DFT results

CuGaI4 (I-4), at 1.5 GPa
functional: r²SCAN-L
computed band-gap energy: 1.69 eV

AlSiCN (P3m1), +2.4% biaxial strain in the (0001) plane
functional: r2SCAN
unit cell dimension a: 3.165 Å
c-axis lattice parameter: 4.979 Å
mass density: 3.118 g/cm³
average nearest-neighbour interatomic distance: 1.863 Å
shortest bond length from C to its first coordination sphere: 1.906 Å
distance from C to its farthest first-shell neighbor: 2.012 Å

Ca2AlTaO6 (Fm-3m)
functional: LDA
remark: doubtful: it includes the strain energy of another functional's geometry
ΔEf: -3.45 eV/atom

Sr2GeSe4 (Ama2)
functional: r2SCAN
unit cell dimension a: 10.36 Å
cell parameter along the b axis: 10.66 Å
c-axis lattice parameter: 7.460 Å
mass density: 4.543 g/cm³
average nearest-neighbour interatomic distance: 2.556 Å
measured: a = 10.284, b = 10.543, c = 7.411 Å (X-ray diffraction, on the paper's own axes), density = 4.66 g/cm³ (orthorhombic, calculated from lattice parameters)

MgHgZn2Se4 (P3m1)
functional: WC
remark: doubtful: it includes the strain energy of another functional's geometry
ΔEf: -0.68 eV/atom

BaCaSn2Te4 (P2/m)
functional: HSE06
computed band-gap energy: 1.52 eV

ordered SnS0.25Se0.75 (Pmmm)
functional: HSE06
mean atomic volume: 26.5 Å3/atom

SnCdS2 (R-3m)
functional: rSCAN
computed minimum direct energy gap: 0.955 eV

AlPSnS (P3m1)
functional: rVV10
average electron effective mass: 0.17 m_0

kawazulite (Bi2Te2Se), -3% uniaxial strain along [1-100]
functional: HSE06+D3(BJ)
mean atomic volume: 30.2 Å3/atom

Ga2Al2N3Sb (C2)
functional: r²SCAN+D3(BJ)
remark: doubtful: it includes the strain energy of another functional's geometry
ΔEf: -0.49 eV/atom

Rh2Ge (P-62m)
functional: OFR2
mean atomic volume: 14.2 Å3/atom
measured: Rh2Ge (Pnma): volume = 13.73 Å³/atom (diffraction)

V3Te2 (I4/mmm)
functional: LDA
remark: without LO-TO splitting
maximum zone-center phonon frequency (no LO-TO splitting): 341 cm-1

Ti3Mo2Pt (P4/mmm), at 2 GPa
functional: HISS
lowest optical-branch frequency at the BZ center (negative for an imaginary mode): 44.71 cm-1

AlN, +2% uniaxial strain along [0001], other dimensions held
functional: MEAM (force field)
strain energy: 4.574 meV atom⁻¹
uniaxial normal stress (compression negative): 6.969 GPa

YSc2AlN4 (Pmmm)
functional: TASK
average electron effective mass: 0.32 m_0